Calculated properties

Ti2MoIr (#225); DFT (r2SCAN); atomic volume: 15 Å³/atom
Hf4InC3 (#194); DFT (r2SCAN); atomic volume: 15 Å³/atom
L21 Pd2MnSn; DFT (r2SCAN); atomic volume: 16 Å³/atom [experiment: volume 16.25 Å³/atom (diffraction)]
GdY3V4O16 (C222); r2SCAN+U; atomic volume: 13 Å³/atom
La3BiO7 (#63); r2SCAN+rVV10; atomic volume: 16 Å³/atom
Heusler ScPd2In (#225); DFT (r2SCAN); atomic volume: 17 Å³/atom
KZnSb (#194); DFT (r2SCAN); atomic volume: 31 Å³/atom [experiment: volume 31.24 Å³/atom (diffraction)]
YZr (#57); DFT-PBEsol; atomic volume: 27 Å³/atom